First-principles data

formula	symmetry	system	method	volume [Å³ per atom]	experimental value
cobalt nickel silicide (CoNi<sub>7</sub>Si<sub>4</sub>)	P-3m1, No. 164	at 15 gigapascals	GFN1-xTB (tight binding)	11	-
Ti5Ga4	P63/mcm	+1% uniaxial strain along [0001]	r2SCAN	16	unstrained Ti5Ga4 (P63/mcm): volume = 16.21 Å³/atom (diffraction)
magnesium tin nitride (MgSnN<sub>2</sub>)	P3m1, No. 156	at 16 gigapascals	MACE-MPA-0 (machine-learned potential)	13	-
barium zirconium hafnium oxide (Ba<sub>3</sub>ZrHf<sub>2</sub>O<sub>9</sub>)	P-3m1, No. 164	-	r2SCAN	15	-
hafnium titanium oxide (HfTi<sub>3</sub>O<sub>8</sub>)	Cmmm, No. 65	-0.75% equibiaxial strain in (010)	GFN1-xTB (tight binding)	10	-
intermetallic HfTa<sub>2</sub>	Fd-3m, No. 227	-	PET-MAD-S 1.6 (machine-learned potential)	20	-
LaYCo<sub>4</sub>Au<sub>4</sub>As<sub>4</sub>	Pm, No. 6	-	MACE-MPA-0 (machine-learned potential)	17	-
lanthanum iron selenide (LaFeSe<sub>3</sub>)	Pm-3m, No. 221	-	SevenNet-l3i5 (machine-learned potential)	22	-
zinc-blende cadmium sulphide	-	-	PBE+D3(BJ)	25	volume = 24.81 Å³/atom (diffraction)
cadmium zinc sulfide (CdZn<sub>4</sub>S<sub>5</sub>)	R3m, No. 160	-	r2SCAN	21	-
HfSi<sub>2</sub>CGe<sub>2</sub>	P3m1, No. 156	-	SevenNet-l3i5 (machine-learned potential)	17	-
SnSi<sub>2</sub>CGe<sub>2</sub>	P3m1, No. 156	[0001] axis strained uniaxially by -3%	r2SCAN	19	-
LaPbAlNbO<sub>6</sub>	F-43m, No. 216	-1.5% equibiaxial strain in (001)	PET-MAD-S 1.6 (machine-learned potential)	12	-
B1-molybdenum mononitride	-	-	PBE+D2	10	MoN (P63mc): volume = 10.01 Å³/atom (diffraction)
cubic BZO	Pm-3m, No. 221	[110] axis strained uniaxially by -1.6%	r2SCAN	15	unstrained BaZrO3 (Pm-3m): volume = 14.73 Å³/atom (diffraction)
InGa3N3Sb	P3m1	-1% biaxial strain in the (0001) plane	GFN1-xTB (tight binding)	15	-